First-principles data

rev-vdW-DF2 predicts that Cs₃KCuCl₅ (P4mm) has an enthalpy of formation of -1.8 eV per atom.
r2SCAN predicts that CeMn2Ge2 (I4/mmm) has an enthalpy of formation of -0.6 eV per atom.
r2SCAN gives Ba₆TeO₆(O₂)₃ (R-3) an enthalpy of formation of -2.2 eV per atom.
r2SCAN+rVV10 predicts that AlOCl (Pmmn) has an enthalpy of formation of -2.7 eV per atom. Measurements on it find a formation enthalpy of -794.8 kJ/mol (powder, 298 K, solution calorimetry).
r2SCAN+rVV10 gives Au₂ZrCl₆ (I4/m) an enthalpy of formation of -1.2 eV per atom.
r2SCAN+rVV10 predicts that LiZn₂AlTe₄ (Pnma) has an enthalpy of formation of -0.6 eV per atom.
r2SCAN predicts that 2H Cu₃Al martensite has an enthalpy of formation of -0.2 eV per atom. As measured, Cu3Al (phase not stated) has a formation enthalpy of -16.8 kcal/mol (298 K).
r2SCAN+rVV10 gives Li₂CeAs₂ (P-3m1) an enthalpy of formation of -1.1 eV per atom.
r2SCAN gives ThMgAg₂Pb₂ (Pmn2₁) an enthalpy of formation of -0.2 eV per atom.
r2SCAN predicts that Sr₂MgBr₆ (P2₁/c) has an enthalpy of formation of -2.2 eV per atom.
PBE predicts that CeOs₃ (Pm-3m) has an enthalpy of formation of 0.3 eV per atom.
r2SCAN+D4 gives YBi₂O₄Cl (P4/mmm) an enthalpy of formation of -2.3 eV per atom.
r2SCAN gives UAsS (P4/nmm) an enthalpy of formation of -1.5 eV per atom.
r2SCAN gives nickel diantimonide (Pnnm) an enthalpy of formation of -0.2 eV per atom. Experiment gives it a formation enthalpy of -74.1 kJ/mol, or -0.256 eV/atom (ε).
r2SCAN gives YNi (Pm-3m) an enthalpy of formation of -0.3 eV per atom.
r2SCAN gives CsMoO₂(PO₄) (Fddd) an enthalpy of formation of -2.3 eV per atom.